Simulation summary

Task: estimate the PET-OMat-S+D3(BJ) (machine-learned potential) result for rhombohedral antimony telluride (R-3m, No. 166) (uniaxially strained by +4.5% along [11-20]).
Answer: strain energy E<sub>s</sub> 5.388 meV/atom and uniaxial stress (tension positive) 1.193 GPa

Task: estimate the PET-OMAD-S (machine-learned potential) result for rocksalt aluminum antimonide.
Answer: mean atomic volume 23.0 Å3/atom
When AlSb (F-43m) is measured, the volume is 28.86 Å³/atom (diffraction).

Task: estimate the rev-vdW-DF2 result for orthorhombic TiNbMo<sub>2</sub> (Imm2, No. 44) ((001) plane strained biaxially by +2.4%).
Answer: mean atomic volume 16.6 Å3/atom

Task: estimate the DFT (PBEsol) result for trigonal Ag<sub>2</sub>LiCl<sub>2</sub>Br (P3m1, No. 156) ((0001) plane strained biaxially by -1.5%).
Answer: lattice strain Δd/d<sub>0</sub> of the (0001) planes 1.981 %

Task: estimate the DFT (PBEsol) result for orthorhombic TaNbO<sub>4</sub> (Pmmm, No. 47) (uniaxially strained by +1.2% along [010]) (remark: doubtful).
Answer: strain energy E<sub>s</sub> 2.228 meV/atom

Task: estimate the DFT-LDA result for B2 rhodium aluminide (Pm-3m, No. 221).
Answer: mean atomic volume 12.9 Å3/atom

Task: estimate the LAK result for rhombohedral InSc<sub>4</sub>N<sub>5</sub> (R3m, No. 160).
Answer: direction-averaged hole mass m<sub>h</sub> (harmonic mean) 0.703 m_e

Task: estimate the HSE06@PBE result for monoclinic SnGeSi<sub>4</sub>O<sub>12</sub> (C2, No. 5).
Answer: calculated band gap 5.59 eV

Task: estimate the DFT (PBEsol) result for trigonal HfMoCN (P3m1, No. 156) (remark: without LO-TO splitting).
Answer: top zone-centre optical mode 720 cm⁻¹

Task: estimate the DFT (PBE) result for NaCl (Fm-3m) (on the lattice of NaBr).
Answer: calculated band gap 4.43 eV
In the lab, unstrained NaCl (NaCl structure, Fm-3m) shows a band gap of 8.5 eV (approximate value).

Task: estimate the PET-OMat-S (machine-learned potential) result for trigonal Mg<sub>3</sub>HgS<sub>4</sub> (P3m1, No. 156).
Answer: mean atomic volume 24.0 Å3/atom

Q: What does DFT (PBEsol) give for CaGa2 (P63/mmc) (remark: without LO-TO splitting)?
A: The top zone-centre optical mode is 239 cm⁻¹.

Task: estimate the PW91 result for Pb2HfRuO6 (Fm-3m, No. 225).
Answer: density of states N(E) averaged over approximately E<sub>F</sub> ± 0.2 eV 0.283 states/eV per atom, electron spin polarization in an energy window around E<sub>F</sub> -91.50 % and maximum local spin moment 1.218 Bohr magnetons

Q: What does DFT (r2SCAN) give for an isolated sheet of bismuth telluroiodide (ε<sub>biax</sub> = -0.75% in plane) (remark: doubtful)?
A: The IP is 5.78 eV.

Q: What does SevenNet-0 (machine-learned potential) give for ThTe2 (Pnma)?
A: The mean atomic volume is 31.3 Å3/atom.

Q: What does PET-OMat-S (machine-learned potential) give for trigonal VSi<sub>5</sub>C<sub>6</sub> (P3m1, No. 156)?
A: The mean atomic volume is 10.7 Å3/atom.

Q: What does PET-OMat-S (machine-learned potential) give for monoclinic Co<sub>2</sub>Ni<sub>2</sub>SiGe<sub>3</sub> (Pm, No. 6)?
A: The G<sub>H</sub> is 64.19 GPa and the VRH-averaged elastic modulus E is 169.0 GPa.

Task: estimate the DFT-LDA result for monoclinic Pt<sub>3</sub>S<sub>2</sub>Se<sub>4</sub> (C2/m, No. 12) (-2.4% uniaxial deformation along [010], cell otherwise fixed).
Answer: density of states N(E) averaged over approximately E<sub>F</sub> ± 0.2 eV 0.172 states/eV per atom

Task: estimate the DFT (PBE) result for Ti2Cr2AlN3 (P63mc).
Answer: magnetic moment 0.48 μ_B/atom

Task: estimate the DFT (PBEsol) result for monoclinic GaScO<sub>3</sub> (Cm, No. 8).
Answer: mean first-shell distance at the Sc site 2.043 Å

Task: estimate the DFT (PBE) result for orthorhombic sodium cobalt oxide (Pmmn, No. 59) (uniaxially strained by +2% along [001]).
Answer: maximum local spin moment 1.599 Bohr magnetons, strain energy E<sub>s</sub> 1.938 meV/atom and uniaxial stress (tension positive) 3.023 GPa

Q: What does DFT (PBEsol) give for rhombohedral In<sub>2</sub>GaAlP<sub>4</sub> (R3m, No. 160) (under 2 GPa) (remark: without LO-TO splitting)?
A: The top zone-centre optical mode is 443 cm⁻¹.

Task: estimate the PBE0@PBE result for hexagonal GST (P-3m1, No. 164) (+1% uniaxial deformation along [1-100], cell otherwise fixed).
Answer: calculated band gap 0.99 eV
Experimentally, unstrained Ge2Sb2Te5 (hexagonal, P-3m1) has an optical gap of 0.5 eV.

Q: What does DFT (PBEsol) give for trigonal zinc germanium nitride (P3m1, No. 156)?
A: The mean atomic volume is 11.5 Å3/atom.
Experimentally, ZnGeN2 (Pna21) has a volume of 11.40 Å³/atom (diffraction).

Q: What does DFT (PBEsol) give for monoclinic Sc<sub>3</sub>GaN<sub>4</sub> (C2/m, No. 12)?
A: The mean bond length between the Ga site and its 6 nearest neighbours is 2.191 Å.

Task: estimate the SevenNet-l3i5 (machine-learned potential) result for Ba2SnRuO6 (Fm-3m, No. 225).
Answer: compression modulus 149 GPa

Task: estimate the DFT (r2SCAN) result for tetragonal NaSbMn<sub>2</sub>O<sub>6</sub> (P4mm, No. 99).
Answer: magnetic moment 0.60 μ_B/atom

Task: estimate the WC result for hexagonal MoC<sub>2</sub> (P6<sub>2</sub>22, No. 180).
Answer: density of states N(E) averaged over approximately E<sub>F</sub> ± 0.2 eV 0.335 states/eV per atom

Task: estimate the DFT-LDA result for Janus SnSSe (P3m1, No. 156).
Answer: C<sub>13</sub> 21.15 GPa, C<sub>33</sub> 32.92 GPa, C<sub>44</sub> 12.45 GPa and Poisson's ratio (Hill) 0.257

Task: estimate the rSCAN result for Hf3Si3N8 (C2).
Answer: calculated band gap 2.23 eV

Task: estimate the DFT (PBEsol) result for rhombohedral Hf<sub>2</sub>TiNbN<sub>4</sub> (R3m, No. 160).
Answer: density of states N(E) averaged over approximately E<sub>F</sub> ± 0.2 eV 0.370 states/eV per atom

Q: What does DFT (r2SCAN) give for ZnCdSSe (Pm) (-2% uniaxial strain along [010])?
A: The calculated band gap is 1.32 eV.
Experimentally, Cd0.5Zn0.5S0.5Se0.5 (wurtzite, P63mc) has a band gap of 2.43 eV (film, 300 K, optical transmission).